DFT results

| formula | space group | method | volume [Å³/atom] | experimental value |
|---|---|---|---|---|
| orthorhombic Mg$_3$Te$_2$Se | Cmc2$_1$ | r²SCAN+rVV10 | 31 | - |
| rhombohedral BiMg$_2$InO$_6$ | R3 | HSE06 | 12 | - |
| tetragonal W$_2$Ni$_9$Pt | I4/mmm | r2SCAN | 12 | - |
| monoclinic ZrTiMoO$_7$ | P2$_1$/c | r²SCAN+rVV10 | 12 | - |
| tetragonal NaLiCaI$_4$ | P4$_1$22 | r2SCAN | 37 | - |
| orthorhombic BaTe (barium telluride) | Cmcm | HSE06+D3 | 38 | BaTe (Fm-3m): volume = 42.62 Å³/atom (diffraction) |
| AgPaO3 | R-3c | r2SCAN | 15 | - |
| orthorhombic Fe$_2$GeO$_5$ | Pnma | PBEsol | 12 | - |
| rhombohedral Ti$_8$Ga$_2$C$_4$Sb$_3$ | R3m | r2SCAN | 17 | - |
| monoclinic RbKPbSnBr$_2$Cl$_4$ | P2$_1$/m | r²SCAN+rVV10 | 30 | - |
| cubic TiFe$_3$Co$_8$Ge$_4$ | Pm-3m | r2SCAN | 12 | - |
| tetragonal Mg$_5$Rh$_4$Hg$_2$ | P4/mmm | r2SCAN | 17 | - |
| orthorhombic Mo$_2$SiO$_8$ | C222$_1$ | r²SCAN+rVV10 | 16 | - |
| orthorhombic Ni$_6$GaTe$_2$ | Cmmm | r2SCAN | 14 | - |
| Cu3As | Cmcm | r2SCAN | 14 | Cu3As (P-3c1): volume = 13.48 Å³/atom (diffraction) |
| Ni(HNO3)(NO3)2 | Cc | r²SCAN+U+rVV10 | 12 | - |